Computed values

- GeSiO4 in Cmmm, -2% biaxial strain in the (100) plane: revPBE calculated energy band gap 3.7 eV
- Ta₃Ge₂Si in P-3m1: DFT (LDA) calculated energy band gap 0.0 eV
- Ti₂NbTa₂C₅ in R3m: LAK calculated energy band gap 0.0 eV
- ordered Na₀.₅Rb₀.₅SnI₃ in P4/mmm: DFT-PBE calculated energy band gap 0.4 eV
- MgZnO2 in R-3m: PBE+D3 calculated energy band gap 2.6 eV; vs lab value: MgZnO2 (alloy, P63mc): band gap 4.5 eV (film)
- NiAs2 in C2/c: GW (G₀W₀@PBEsol) calculated energy band gap 0.5 eV; vs lab value: NiAs2 (β, rammelsbergite, marcasite type, Pnnm): band gap 0.05 eV (ceramic, thermal gap, approximate, from data at 400-500 K, resistivity vs temperature)
- ordered Cd₀.₂Zn₀.₈S₀.₈Te₀.₁Se₀.₁ in Pm, under uniaxial strain of -0.75% in the [100] direction: HSE06@PBE calculated energy band gap 1.6 eV
- PbSiO₃ (lead metasilicate) in Pm-3m, strained +2.25% in shear between [001] and [110]: hybrid DFT (HSE06) calculated energy band gap 2.8 eV
- GdV2Ge2 in I4/mmm, on the lattice of GdMn2Ge2: DFT-PBE calculated energy band gap 0.0 eV
- SrTiO₃ (strontium titanate) in Amm2, under uniaxial strain of +1.6% in the [100] direction: hybrid DFT (HSE06) (remark: doubtful: the cell may not be fully relaxed) calculated energy band gap 3.3 eV; vs lab value: unstrained SrTiO3 (Pm-3m): band gap 3.2 eV (powder, photoelectrochemical photocurrent spectrum)
- MgS (magnesium sulfide) in P6₃mc: PBE+U calculated energy band gap 3.5 eV
- Ga4O in P-43m, on the lattice of Ga4N: DFT (LDA) calculated energy band gap 0.0 eV